{"formula": "HfTi₄NbN₆", "sg": "No. 6", "case": "neutral boron in an interstitial position, periodic cell with 24 atoms", "xc": "DFT (r2SCAN)", "density of electronic states g(E) within roughly 0.4 eV on either side of the Fermi level [states/eV per atom]": 0.387}
{"formula": "Zr8N3O2", "sg": "C2/m", "case": "Sn substituting for Zr (next to 2 N and 2 O), 1 in 16", "xc": "GAM", "density of electronic states g(E) within roughly 0.4 eV on either side of the Fermi level [states/eV per atom]": 0.472}
{"formula": "Pt₂NiAgCu₈", "sg": "No. 10", "xc": "mBEEF", "density of electronic states g(E) within roughly 0.4 eV on either side of the Fermi level [states/eV per atom]": 0.556}
{"formula": "FeB", "sg": "No. 63", "xc": "hybrid DFT (HSE06)", "remark": "doubtful: the cell isn't fully relaxed", "density of electronic states g(E) within roughly 0.4 eV on either side of the Fermi level [states/eV per atom]": 0.278, "spin polarization ratio near the Fermi energy [%]": -9.51, "largest on-site spin moment [Bohr magnetons]": 2.948, "observed": "FeB (Pnma): ordered moment 1.1 μB (for Fe, 4 K, magnetisation)"}
{"formula": "rock salt InSe", "xc": "DFT (r2SCAN)", "density of electronic states g(E) within roughly 0.4 eV on either side of the Fermi level [states/eV per atom]": 0.421}
{"formula": "TiCu₆Al₆", "sg": "No. 12", "case": "neutral titanium on the copper site (site 2 of 2), periodic cell with 26 atoms", "xc": "DFT (r2SCAN)", "density of electronic states g(E) within roughly 0.4 eV on either side of the Fermi level [states/eV per atom]": 0.380}
{"formula": "Fe3Si", "sg": "Fm-3m", "xc": "DFT (LDA)", "density of electronic states g(E) within roughly 0.4 eV on either side of the Fermi level [states/eV per atom]": 1.036, "spin polarization ratio near the Fermi energy [%]": 14.09, "largest on-site spin moment [Bohr magnetons]": 2.423, "observed": "ordered moment 1.35 μB (DO3 ordered, for Fe, polarized neutron diffraction)"}
{"formula": "Ti₃Ta₂NbRu₆", "sg": "No. 107", "xc": "optPBE-vdW", "density of electronic states g(E) within roughly 0.4 eV on either side of the Fermi level [states/eV per atom]": 1.152}